First-principles data

| Compound | Space group | System | Theory | Remark | Formation energy per atom [eV atom⁻¹] | experimental value |
|---|---|---|---|---|---|---|
| ScVAs2Br2 | Pm | sheet, 1 layer | rev-vdW-DF2 | doubtful: it includes the strain energy of another functional's geometry | -0.77 | - |
| Ta₂W₂CN₃ | Fmm2, #42 | - | DFT (PBEsol) | - | -0.83 | - |
| CoNiGeSi | Pmm2 | - | SevenNet-0 (machine-learned potential) | doubtful: it relaxed to a cell whose proportions differ from the given one's by over 8% | -0.33 | - |
| ZrTiO4 | P21 | - | RPBE | doubtful: it includes the strain energy of another functional's geometry | -3.04 | ZrTiO4 (alloy, Pbcn): formation enthalpy -2024 kJ/mol (298.15 K, oxide-melt solution calorimetry) |
| Ge₄SSeTe₂ | Cm, #8 | - | DFT (PBEsol) | - | -0.16 | - |
| Ga3AsP2 | Cmc21 | - | vdW-DF-cx | doubtful: it includes the strain energy of another functional's geometry | -0.35 | - |
| SiGeS₄O₁₂ | P1̄, #2 | - | RPBE | doubtful: it includes the strain energy of another functional's geometry | -1.10 | - |
| HfTiNbN₃ | I4mm, #107 | - | DFT (PBE) | doubtful: it includes the strain energy of another functional's geometry | -1.59 | - |
| Hf2ZrSnSe8 | - | sheet | SevenNet-0 (machine-learned potential) | - | -1.11 | - |
| NbWS₂Se₂ | P6̄m2, #187 | - | DFT (PBE) | doubtful: it includes the strain energy of another functional's geometry | -0.82 | - |
| titanium trisulphide | P2₁/m, #11 | - | DFT (PBEsol) | doubtful: it includes the strain energy of another functional's geometry | -1.08 | - |
| Ni₃GeSi₂ | Pmmn, #59 | - | PW91 | doubtful: it includes the strain energy of another functional's geometry | -0.34 | - |
| LaSn₂Pb | P4/mmm, #123 | - | DFT (PBE) | - | -0.53 | - |
| Pd2InAs | Pmn21 | - | PET-MAD-S 1.6 (machine-learned potential) | - | -0.48 | - |
| Cs₂CdClF₃ | Immm, #71 | - | PBE+D3(BJ) | - | -2.47 | - |
| HfTi₄S₃Se₇ | P3m1, #156 | - | r2SCAN+D3(BJ) | - | -1.44 | - |
| NbBiCl | P3m1, #156 | - | PET-OMat-S (machine-learned potential) | doubtful: it includes the strain energy of another functional's geometry | -0.51 | - |
| θ-aluminum(III) oxide | C2/m, #12 | - | DFT (LDA) | doubtful: it includes the strain energy of another functional's geometry | -3.35 | Al2O3 (corundum, R-3c): formation enthalpy -1675.7 kJ/mol (single crystal, 298.15 K, combustion calorimetry) |
| VTaO₄ | I4₁md, #109 | - | SCAN | doubtful: it includes the strain energy of another functional's geometry | -2.97 | - |
| KMg₂Zn₂AsO₃ | Amm2, #38 | - | SevenNet-0 (machine-learned potential) | - | -1.37 | - |
| InGa₃As₂Sb₂ | P3m1, #156 | - | PET-MAD-S 1.6 (machine-learned potential) | - | -0.25 | - |
| Ni₅Pd₃Ag₂Cu₂In₄ | Cm, #8 | - | AM05 | doubtful: it includes the strain energy of another functional's geometry | -0.15 | - |
| YSc₂Al₂GaN₆ | C2, #5 | - | DFT (r2SCAN) | - | -1.39 | - |
| ordered Ta₂.₅Nb₀.₅Sb | P4̄m2, #115 | - | DFT (r2SCAN) | - | -0.19 | - |